{"compound": "tetragonal NiMnAl2", "space_group": "P4/mmm", "method": "MACE-MPA-0 (machine-learned potential)", "cell volume per atom [Å³ per atom]": 12.6}
{"compound": "2H-silver gallium oxide", "system": "-2.4% biaxial strain in the (0001) plane", "method": "HSE06@PBE", "theoretical electronic band gap [eV]": 1.79, "experiment": "unstrained AgGaO2 (β, cristobalite type): band gap = 2.18 eV"}
{"compound": "AuCu2Sn", "space_group": "Pmmn", "method": "r2SCAN meta-GGA", "cell volume per atom [Å³ per atom]": 15.7}
{"compound": "trigonal AlGa2P3", "space_group": "P3m1", "method": "PBE0@PBE", "theoretical direct gap Eg,dir [eV]": 3.296}
{"compound": "B2 ruthenium monosilicide", "system": "at 12 GPa", "method": "r2SCAN meta-GGA", "cell volume per atom [Å³ per atom]": 11.9}
{"compound": "tetragonal ZrSi5N8", "space_group": "I-4", "method": "PET-OMat-S (machine-learned potential)", "remark": "doubtful: the cell is unstable against strain in DFT", "Hill-averaged shear modulus GH [GPa]": 67.70, "polycrystalline Young's modulus (Hill) [GPa]": 184.0, "c11 [GPa]": 269.3, "c12 [GPa]": 240.6, "c13 [GPa]": 170.7, "c33 [GPa]": 270.0}
{"compound": "orthorhombic HfSc2O5", "space_group": "Cmc2_1", "system": "-2.4% uniaxial strain along [100]", "method": "GGA-PBEsol", "remark": "doubtful", "effective mass of electrons [m_0]": 1.76}
{"compound": "FeSe", "space_group": "Cmme", "method": "rev-vdW-DF2", "cell volume per atom [Å³ per atom]": 18.3, "experiment": "FeSe (P4/nmm): volume = 19.65 Å³/atom (293 K, diffraction)"}
{"compound": "tetragonal AlLi2PTe", "space_group": "P4/mmm", "method": "GGA-PBEsol", "bulk modulus [GPa]": 47}
{"compound": "PbZrO3", "space_group": "Cmcm", "method": "GGA-PBEsol", "remark": "doubtful", "harmonic average of the effective mass of holes over crystal directions [m_0]": 0.717}
{"compound": "tetragonal WHfTe8", "space_group": "P422", "method": "RPBE", "cell volume per atom [Å³ per atom]": 31.9}
{"compound": "tetragonal Zr4CuLiSb6", "space_group": "I-42m", "system": "-3% uniaxial strain along [110], other dimensions held", "method": "GGA-PBEsol", "mean distance to the closest neighbouring atom [Å]": 2.829, "min. Li–1NN distance [Å]": 2.725, "maximum first-shell bond length around lithium [Å]": 3.033}